Calculated properties

| Compound | Symmetry | System | experiment | Theory | Remark | Result |
|---|---|---|---|---|---|---|
| CoO6PdSr | P-31m, No. 162 | - | - | DFT (r2SCAN) | - | formation energy -1.18 eV per atom |
| Hg6MgPbSe8 | Pm, No. 6 | cell parameters taken from CdPbHg6Se8 | - | DFT (PBEsol) | - | median energy of the optical transitions 3.116 eV |
| Cr3N6NbTi2 | P3m1, No. 156 | - | - | DFT (PBEsol) | - | magnetic moment 0.57 μB per atom |
| Mn3Ni7 | C2/m | - | - | MEAM (force field) | not the ground state; without LO-TO splitting | highest zone-center phonon 305 cm⁻¹ |
| LiMoOP | Pmma, No. 51 | cell parameters taken from LiMnPO | - | DFT (r2SCAN) | - | density of states within about 0.4 eV of the Fermi level 0.572 states/eV per atom |
| Cs2S4U | I4/mmm, No. 139 | - | - | GAM | - | hole mass (harmonic mean over directions) 0.586 m_e; shear modulus (Hill average) 10.81 GPa; Young's modulus (Hill average) 28.42 GPa; elastic constant C11 65.22 GPa; elastic constant C12 11.75 GPa |
| AgLi3Lu4Se8 | P-3m1, No. 164 | - | - | HSE12s | - | calculated band gap 2.09 eV |
| C2GeSi | R3m, No. 160 | - | - | OFR2 | - | density of states within about 0.2 eV of the Fermi level 0.170 states/eV per atom |
| MgSn5O6 | P4mm | +2% biaxial strain in the (001) plane | - | DFT (r2SCAN) | - | electron effective mass 0.37 electron masses |
| Rb2K2ZnBi2 | R-3m | - | - | DFT (PBEsol) | - | formation energy -0.34 eV per atom |
| Br6Ca6O2S | P-31m, No. 162 | - | - | HSE06+D3(BJ) | - | calculated smallest direct gap 4.879 eV; hole mass (harmonic mean over directions) 0.910 m_e; shear modulus (Hill average) 15.78 GPa; Young's modulus (Hill average) 40.62 GPa; elastic constant C11 73.70 GPa; elastic constant C12 27.80 GPa |
| Pt5SbSc | P4/mmm, No. 123 | - | - | DFT (PBEsol) | - | volume 17.0 Å³ per atom |
| Pt5SSe8Te | P3m1 | -1% biaxial strain in the (0001) plane | - | DFT-LDA | doubtful | density of states within about 0.4 eV of the Fermi level 0.296 states/eV per atom |
| CaCrF6 | R-3, No. 148 | - | a = 5.336, c = 14.153 Å (diffraction) | DFT (r2SCAN) | doubtful | lattice constant a 5.277 Å |
| NbCu2 | Cmcm | on the lattice of VCu2 | - | AM05 | - | density of states within about 0.4 eV of the Fermi level 0.652 states/eV per atom |
| Al2AsIn4N5 | P3m1, No. 156 | cell parameters taken from In4Ga2N5As | - | rev-vdW-DF2 | - | density of states within about 0.4 eV of the Fermi level 0.203 states/eV per atom |
| In5Sn2 | C2/m, No. 12 | - | - | DFT (r2SCAN) | doubtful | density of states within about 0.2 eV of the Fermi level 0.436 states/eV per atom |
| Zr2TeSe | Pmc21 | - | - | DFT (PBEsol) | - | volume 22.0 Å³ per atom |
| ZnBeSeTe | P3m1 | - | - | SevenNet-l3i5 (machine-learned potential) | - | shear modulus (Hill average) 21.67 GPa; Young's modulus (Hill average) 57.05 GPa; elastic constant C11 80.18 GPa; elastic constant C12 41.20 GPa; elastic constant C13 30.42 GPa; elastic constant C33 102.8 GPa |
| CO (carbon monoxide) | F-43m, No. 216 | - | - | MACE-MPA-0 (machine-learned potential) | doubtful: it includes the strain energy of another functional's geometry | formation energy 2.11 eV per atom |
| V5AgC2 | Immm | - | - | DFT (r2SCAN) | - | volume 11.7 Å³ per atom |
| As2FeLi4 | Immm, No. 71 | - | - | HISS | - | largest spin moment on one atom 3.331 μB |
| Ba2SrZr2HfO9 | P-3m1 | - | - | AM05 | - | calculated band gap 3.21 eV |
| PbSnO3 | P4mm | - | PbSnO3 (Fd-3m): band gap = 2.8 eV (powder, UV-vis diffuse reflectance) | WC | - | calculated band gap 1.16 eV |
| As2CdRb4 | R-3m, No. 166 | - | - | PET-OMAD-S+D3(BJ) (machine-learned potential) | - | bulk modulus 17 GPa |
| AlCoPtTi | F-43m, No. 216 | - | - | EAM (force field) | - | elastic constant C11 83.83 GPa; elastic constant C12 127.9 GPa; elastic constant C44 50.29 GPa |
| BeCd3Te4 | R3m, No. 160 | - | - | SevenNet-l3i5 (machine-learned potential) | - | volume 33.0 Å³ per atom |
| IrSn2 | Fm-3m, No. 225 | +0.75% equibiaxial strain in (110) | - | DFT-LDA | - | density of states within about 0.2 eV of the Fermi level 0.434 states/eV per atom; mean Fermi velocity 7.520 10⁵ m/s; energy relative to the unstrained cell 1.131 meV/atom; mean in-plane stress, positive in tension 1.171 GPa |
| Mo2FeB2 | P4/mbm | - | volume = 10.60 Å³/atom (diffraction) | SevenNet-l3i5 (machine-learned potential) | - | volume 10.5 Å³ per atom |
| P2S8Te | C2/m, No. 12 | - | - | rVV10 | doubtful: it relaxed to a cell whose proportions differ from the given one's by over 8% | formation energy -0.13 eV per atom |
| ZnWO4 (zinc tungsten oxide) | C2/c, No. 15 | - | ZnWO4 (P2/c): formation enthalpy = -293 kcal/mol (298 K) | DFT-LDA | doubtful: it includes the strain energy of another functional's geometry | formation energy -2.27 eV per atom |
| monoclinic Nb12O33W | - | -0.5% equibiaxial strain in (100) | - | hybrid DFT (HSE06) | - | volume 13.7 Å³ per atom |